DFT results

Task: estimate the BLYP result for a neutral O monovacancy (VO) (site 1 of 2) in AlInSc$_{2}$O$_{6}$ (R3, rhombohedral) (40-atom host supercell).
Answer: computed widest gap near the Fermi level 2.342 eV and computed gap between filled and empty levels 2.342 eV

Task: estimate the r2SCAN+SOC result for SnCuAg$_{2}$(100) (P2$_{1}$/m, monoclinic) (film 9.8 angstroms in thickness).
Answer: computed band gap 0.00 eV

Q: What does DFT (PBE) give for a neutral W monovacancy (VW) (next to 4 Ge and 6 Si) in W$_{3}$Ge$_{2}$Si$_{4}$ (Fmm2, orthorhombic) (27-atom host supercell)?
A: The density of states within about 0.4 eV of the Fermi level is 0.198 states/eV per atom.

Task: estimate the PBE+D3 result for a substitutional I atom (ITe) in trigonal tellurium (P3$_{1}$21, trigonal) (1-in-27 replacement) (remark: doubtful: it includes the strain energy of another functional's geometry).
Answer: substitution energy -0.11 eV

Q: What does DFT (PBEsol) give for a neutral Al monovacancy (VAl) (next to 8 Al, 2 Nb and 2 Ta) in Al$_{6}$NbTa (P4/mmm, tetragonal) (32-atom host supercell)?
A: The density of states within about 0.4 eV of the Fermi level is 0.323 states/eV per atom.

Task: estimate the r2SCAN meta-GGA result for a (001) film of ZrSb (about 8 Å thick).
Answer: computed band gap 0.00 eV

Task: estimate the r2SCAN+rVV10 result for GaIn$_{3}$Se$_{2}$S$_{2}$ (P3m1, trigonal).
Answer: computed widest gap near the Fermi level 0.963 eV and computed gap between filled and empty levels 0.963 eV

Task: estimate the HSE03 result for defect chalcopyrite cadmium indium selenide.
Answer: computed band gap 1.61 eV
In the lab, it shows a band gap of 1.3 eV (β, indirect, absorption edge).

Q: What does PBEsol+D3 give for GaInSb$_{2}$(11$\bar{2}$0) (P3m1, trigonal) (film 4.5 angstroms in thickness)?
A: The electron affinity is 3.58 eV.

Q: What does r2SCAN meta-GGA give for GaAlNP (P2221) (remark: doubtful)?
A: The density of states within about 0.4 eV of the Fermi level is 0.034 states/eV per atom.

Task: estimate the DFT (PBE) result for tantalum disilicide (P3$_{1}$12, trigonal).
Answer: density of states within about 0.4 eV of the Fermi level 0.302 states/eV per atom

Q: What does DFT (PBEsol) give for B19 CdMg(110) (film 6.9 angstroms in thickness)?
A: The density of states within about 0.2 eV of the Fermi level is 0.418 states/eV per atom.

Q: What does DFT-LDA give for zinc tin antimonide(11$\bar{2}$0) (R3m, rhombohedral) (film 6.7 angstroms in thickness)?
A: The surface energy is 0.62 J/m2.

Q: What does DFT (PBEsol) give for w-BN (P63mc)?
A: The volume is 5.9 Å³/atom.
Measurements on BN (F-43m) find a volume of 5.91 Å³/atom (diffraction).

Q: What does r2SCAN meta-GGA give for zinc-blende gallium mononitride(110) (F$\bar{4}$3m, cubic) (film 8.0 angstroms in thickness) (remark: doubtful: it includes the strain energy of another functional's geometry)?
A: The surface energy is 1.99 J/m2.

Task: estimate the DFT (PBE) result for Sc3InN4 (Pmmm).
Answer: lattice constant a 3.236 Å, lattice constant b 4.576 Å and lattice constant c 6.441 Å